crystal; symmetry; system; method; remark; result; measured
Nb4In3; I4/mmm; with the lattice vectors of Nb4Al3; r2SCAN meta-GGA; -; DOS within ~0.2 eV of EF 0.629 states/eV per atom; -
NbPtCu4; F-43m; -; MS2; -; DOS within ~0.2 eV of EF 0.584 states/eV per atom; -
MnVSe3; P2_1/m; biaxially strained by +1.5% in the (001) plane; r2SCAN meta-GGA; -; "DOS within ~0.2 eV of EF 0.355 states/eV per atom; largest on-site spin moment 3.832 μB"; -
KFeTa2O6; Fm-3m; -; DFT (PBEsol); "not the ground state; doubtful"; DOS within ~0.2 eV of EF 0.852 states/eV per atom; -
ordered WSe0.5Te1.5; Pm; biaxially strained by +0.75% in the (001) plane; r2SCAN+D3(BJ); -; "DOS within ~0.2 eV of EF 0.173 states/eV per atom; elastic strain energy 1.643 meV atom⁻¹; direction-averaged in-plane stress σip (positive for tension) 1.384 GPa"; -
VSnSe4; C2/m; with the lattice vectors of VPtSe4; r2SCAN+rVV10; -; "DOS within ~0.2 eV of EF 0.522 states/eV per atom; spin polarisation of the electronic states near the Fermi level 56.37 %; largest on-site spin moment 1.435 μB"; -
MgScBi; P4/nmm; -; DFT-LDA; -; DOS within ~0.2 eV of EF 0.878 states/eV per atom; -
Al3PBi2; P4/mmm; -; HSE06 hybrid DFT; -; DOS within ~0.2 eV of EF 0.370 states/eV per atom; -
CaZn; Pm-3m; -; DFT-LDA; -; "DOS within ~0.2 eV of EF 0.631 states/eV per atom; average Fermi velocity 6.102 10⁵ m/s"; -
YCuC; P4_2/mmc; -; PBEsol+SOC; -; DOS within ~0.2 eV of EF 0.303 states/eV per atom; -
Ni3Au2AgIn2; Amm2; with the lattice vectors of Ni3Au2AgBi2; r2SCAN meta-GGA; -; DOS within ~0.2 eV of EF 0.682 states/eV per atom; -
NbSeTe; -; atomically thin sheet; rSCAN; -; DOS within ~0.2 eV of EF 1.012 states/eV per atom; -
ZrPd3Ge2Si2; Pm; on the lattice of ZrCo3Ge2Si2; HSE06 hybrid DFT; -; DOS within ~0.2 eV of EF 0.207 states/eV per atom; -
V5Se4; I4/m; -; vdW-DF-C09; -; DOS within ~0.2 eV of EF 0.765 states/eV per atom; -
fcc Cu; -; -; DFT-LDA; -; "DOS within ~0.2 eV of EF 0.287 states/eV per atom; average Fermi velocity 11.18 10⁵ m/s; G_VRH 63.09 GPa; modulus of elasticity (Hill average) 170.1 GPa; C11 230.3 GPa; C12 165.5 GPa"; shear modulus = 48 GPa (polycrystal, 293 K), Young's modulus = 130 GPa (fcc, 298 K), C11 = 170 GPa (single crystal, 300 K, ultrasonic pulse-echo), C12 = 123 GPa (fcc, single crystal, 298 K)
UIr2Ge2; I4/mmm; +2% biaxial strain in the (001) plane; HSE06 hybrid DFT; not the ground state; "DOS within ~0.2 eV of EF 0.352 states/eV per atom; spin polarisation of the electronic states near the Fermi level 31.16 %; largest on-site spin moment 2.731 μB"; -
Fe2PtNi5; Cmmm; -; r2SCAN meta-GGA; -; "DOS within ~0.2 eV of EF 0.607 states/eV per atom; spin polarisation of the electronic states near the Fermi level -54.03 %; largest on-site spin moment 3.215 μB"; -
CuPd5Cd2; I4/mmm; -; MVS; -; DOS within ~0.2 eV of EF 0.518 states/eV per atom; -
As2Te5; C2/m; -; HSE06+D3(BJ); -; DOS within ~0.2 eV of EF 0.051 states/eV per atom; -
Ga4PBi3; R3m; -; DFT (PBEsol); -; DOS within ~0.2 eV of EF 0.115 states/eV per atom; -
AgIn; Pm-3m; -; DFT-LDA; -; "DOS within ~0.2 eV of EF 0.385 states/eV per atom; average Fermi velocity 11.49 10⁵ m/s"; -
MgSiB4; P6/mmm; with the lattice vectors of MgAlB4; WC; -; DOS within ~0.2 eV of EF 0.152 states/eV per atom; -
Fe7Co; I4/mmm; -; HSE12s; -; "DOS within ~0.2 eV of EF 0.404 states/eV per atom; spin polarisation of the electronic states near the Fermi level -53.75 %; largest on-site spin moment 3.118 μB"; -
Zr4CN; Cmmm; -; MN12-SX; -; DOS within ~0.2 eV of EF 0.421 states/eV per atom; -